rhombohedral ordered Si$_{0.5}$Sn$_{0.5}$ [#160], (0001) plane strained biaxially by -1%; DFT (PBEsol); calculated energy band gap 0.00 eV
NiAs-type barium oxide [#194], (0001) plane strained biaxially by +1%; PBE0+SOC; calculated energy band gap 4.49 eV; vs lab value: unstrained BaO (rocksalt, Fm-3m): band gap 4.0 eV
HgCd2SeTe2 [I-4m2]; HSE03; calculated energy band gap 0.49 eV
monoclinic Hf$_4$CN [#13], cell parameters taken from Ti$_4$CN; DFT (PBE); calculated energy band gap 0.00 eV
rhombohedral LaScSb$_2$O$_6$ [#160]; r²SCAN+rVV10; calculated energy band gap 3.67 eV
SnS2 [Fd-3m]; DFT (PBE); calculated energy band gap 1.16 eV; vs lab value: SnS2 (CdI2 type, P-3m1): band gap 2.22 eV (single crystal, 300 K, indirect, allowed transitions, optical absorption)
hexagonal ordered InSe$_{0.75}$S$_{0.25}$ [#187]; PBE+D3; calculated energy band gap 0.32 eV
cubic SrS (strontium sulfide) [#225], cell parameters taken from SrSe; HSE06@PBE; calculated energy band gap 3.74 eV; vs lab value: unstrained SrS (Fm-3m): band gap 4.1 eV
ilmenite-type magnesium metasilicate, (0001) plane strained biaxially by -1.5%; DFT (PBEsol); calculated energy band gap 6.33 eV; vs lab value: unstrained MgSiO3 (enstatite, Pbca): band gap 8.8 eV (300 K, normal-incidence specular reflectance)
BaZrO2F2 [R3m]; DFT (PBEsol); calculated energy band gap 4.11 eV
trigonal ordered Si$_{0.5}$Ge$_{0.5}$ [#156], +1% uniaxial strain parallel to [0001]; GW (G0W0@PBE); calculated energy band gap 0.82 eV; vs lab value: Si0.5Ge0.5 (alloy, amorphous): optical gap 1.43 eV (film, hydrogenated a-Si,Ge:H, about 50 at.% Ge, magnetron sputtered, Tauc plot)
cubic SrHfO3 [Pm-3m]; GW (G0W0@PBE); calculated energy band gap 5.60 eV; vs lab value: band gap 6.1 eV (cubic perovskite)
MgCdSSe [P3m1], +1.2% uniaxial strain along [11-20]; GLLB-SC; calculated energy band gap 3.19 eV
trigonal NiAgIn [#156], -1% uniaxial strain parallel to [1$\bar{1}$00]; DFT (PBE); calculated energy band gap 0.00 eV
orthorhombic ordered Al$_{0.5}$In$_{1.5}$SbBi [#42]; DFT (PBE); calculated energy band gap 0.00 eV
monoclinic ordered GeS$_{0.2}$Te$_{0.8}$ [#8], (001) in-plane biaxial strain of +2.4%, no out-of-plane cell relaxation; GW (G0W0@PBE); calculated energy band gap 0.61 eV
SnGeSb4Te8, sheet, +1.6% uniaxial strain in its plane, at right angles to a shortest lattice vector, other dimensions held; HSE06 hybrid DFT (remark: doubtful: the k-points may have missed a band edge, or a crossing of bands); calculated energy band gap 0.26 eV
trigonal InAl$_5$P$_6$ [#157]; HSE06@PBE; calculated energy band gap 2.62 eV
rhombohedral ZnSiN$_2$ (zinc silicon nitride) [#160]; B3LYP; calculated energy band gap 2.58 eV
AlBN2 [Pm], +1.2% biaxial strain in the (001) plane; HSE06@PBE; calculated energy band gap 2.80 eV
orthorhombic PbTiO$_2$Se [#25], cell parameters taken from PbTiO$_2$S; DFT (PBEsol); calculated energy band gap 0.00 eV
monoclinic Mg$_5$HgO$_6$ [#10]; LDA (VWN); calculated energy band gap 1.36 eV
cubic BTO [#221], +2% uniaxial strain parallel to [001]; HSE06 hybrid DFT; calculated energy band gap 3.03 eV; vs lab value: unstrained BaTiO3 (Pm-3m): band gap 3.41 eV (thermal gap from high-temperature equilibrium conductivity (above 600 C), conductivity minimum vs PO2)
orthorhombic GaAl$_2$B$_2$As$_5$ [#44], -1% uniaxial strain parallel to [100]; r2SCAN meta-GGA; calculated energy band gap 0.72 eV
scheelite-type calcium molybdate, (001) plane strained biaxially by -0.5%; HSE06@PBE; calculated energy band gap 5.26 eV; vs lab value: unstrained CaMoO4 (tetragonal scheelite, I41/a): band gap 4.5 eV (single crystal, optical absorption)
tetragonal Rb$_2$HgF$_4$ [#139], P = 1.5 GPa; HSE06@PBE; calculated energy band gap 3.59 eV
trigonal ordered GaTe$_{0.25}$Se$_{0.5}$S$_{0.25}$ [#156]; HSE06@PBE; calculated energy band gap 1.21 eV
orthorhombic SrMgH$_4$ [#36], P = 2 GPa; HSE06 hybrid DFT; calculated energy band gap 3.58 eV
rhombohedral Au$_6$CdZrSe$_6$ [#146], (0001) plane strained biaxially by +1.5%; DFT (PBEsol); calculated energy band gap 0.48 eV
monoclinic YIn$_5$N$_6$ [#10]; HSE06 hybrid DFT; calculated energy band gap 1.00 eV
orthorhombic Hf$_2$GeTiO$_8$ [#21]; HSE06 hybrid DFT; calculated energy band gap 4.57 eV
K2LaYTe4 [C2/m]; HSE06@PBE; calculated energy band gap 2.05 eV